First-principles data

crystal, symmetry, case, method, remark, result, observed
(100) InMnF3 surface, Ama2, 6.1 Å film, BEEF-vdW, not the ground state, electron affinity 3.13 eV, -
Ti4CN2, P1, -, r²SCAN, -, crystal density 4.995 g/cm^3; avg. NN distance rNN 2.062 angstrom; cell parameter a 5.752 angstrom; unit-cell edge length b 5.816 angstrom; lattice parameter c 5.978 angstrom; average distance between Ti and its 4 nearest neighbours 2.103 angstrom, -
Co3PtCu3, R3m, "(11-20) surface, 5.1 Å film", MACE-MPA-0 (machine-learned potential), -, surface energy σ 1.74 J m⁻², -
zinc molybdenum oxide (ZnMoO4), P2/c, -, PET-OMAD-S (machine-learned potential), -, atomic volume 10.8 Å^3/atom, ZnMoO4 (P-1): volume = 14.27 Å³/atom (diffraction)
IrCuZn6, Pmm2, "neutral Cu vacancy, 32-atom cell", r²SCAN, -, mean radial displacement of the defect's first coordination shell (positive outward) -0.013 angstrom; largest displacement of a host atom 0.105 angstrom, -
monoclinic AlNbO4, C2/m, -, r2SCAN+rVV10, -, calculated widest band gap in the vicinity of the Fermi level 4.034 eV; calculated energy gap between occupied and unoccupied states 4.034 eV, -
(010) AuAg5Zn6 surface, Cmmm, 6.6 Å film, PET-OMat-S (machine-learned potential), -, surface energy σ 0.72 J m⁻², -
Ru4Ni3, -, "film, in (100) orientation,, about 8 Å thick ({221} on the underlying cubic axes)", LDA, -, work function 4.67 eV, -
ordered Cd0.2Hg0.2Mg0.1Zn0.5Se, Pm, -, HSE06, doubtful: it includes the strain energy of another functional's geometry, "energy of mixing ΔE_mix (reference states: CdHgZn3Se5 and CdHgMg3Se5, both in space group R3m) 2.616 meV per atom", -
BaAuFeF6, C2, -, B3LYP, -, maximum local spin moment 4.294 Bohr magnetons, -
Y3Rh3In2, P6_3/mcm, "neutral Y vacancy, 32-atom cell, from the pure elements", SevenNet-0 (machine-learned potential), -, energy of formation 2.63 eV, -
Rb2NbF6, P-3m1, -, PBEsol+DMFT, -, largest screened d-shell local moment in the paramagnetic phase 0.927 Bohr magnetons; maximum instantaneous local moment of a d shell 1.335 Bohr magnetons, -
Be12Au, I4/mmm, "neutral Be vacancy (site 2 of 3), 52-atom cell, Au-rich", PBEsol, -, energy of formation 0.19 eV, -
TiRh2Au6, Immm, -, PET-OMat-S (machine-learned potential), -, atomic volume 16.7 Å^3/atom, -
La8Pt2Se2Te3S, C2/m, -, PET-MAD-S 1.6 (machine-learned potential), -, "modulus of rigidity (Hill average) 27.16 GPa; Young's modulus (Voigt–Reuss–Hill average) 70.76 GPa; highest phonon frequency at q = 0 for the cell used in the calculation 179.0 cm-1; energy of mixing ΔE_mix (reference states: La4PtSeS2 and La4PtSeTe2, both in space group Imma) 41.77 meV per atom; VRH Poisson's ratio 0.302; longitudinal wave speed cL in a polycrystal 3.673 km s⁻¹", -
CoRu5Ni6Cu3, P31m, -, PET-OMat-S (machine-learned potential), -, bulk modulus 210 GPa, -
(110) Ti3WRu2 surface, P4/mmm, 8.7 Å film, r2SCAN+SOC, -, calculated bandgap 0.00 eV, -
ordered WVS2.5Te1.5, Pm, "neutral W vacancy (4-fold site), 24-atom cell", r2SCAN+D3(BJ), -, DOS within ~0.4 eV of EF 0.502 states/eV per atom, -
MgZn2O3, Pmn2_1, "neutral Mg on the Zn site (site 2 of 2), 48-atom cell", r²SCAN, -, mean radial displacement of the defect's first coordination shell (positive outward) -0.011 angstrom; largest displacement of a host atom 0.028 angstrom, -
Cs2Sr2STe2, C2/m, -, LDA, -, atomic volume 41.3 Å^3/atom, -
MnPd3Ga2, P4/mmm, "neutral Mn on the Ga site, 24-atom cell", OFR2, -, DOS within ~0.4 eV of EF 0.449 states/eV per atom; spin polarization near the Fermi level -17.43 %; net μ_spin per cell 21.91 Bohr magnetons; maximum local spin moment 4.036 Bohr magnetons, -
TiW, Pmmn, "neutral Ti vacancy (next to 8 Ti and 6 W), 32-atom cell, Ti-rich", PBEsol, -, energy of formation 2.63 eV, -
ZrNiSi, I4/mmm, -, PBEsol, -, DOS within ~0.2 eV of EF 0.680 states/eV per atom, -
Mg3Zn3Se4O2, R32, -, MACE-MPA-0+D3(BJ) (machine-learned potential), -, atomic volume 19.1 Å^3/atom, -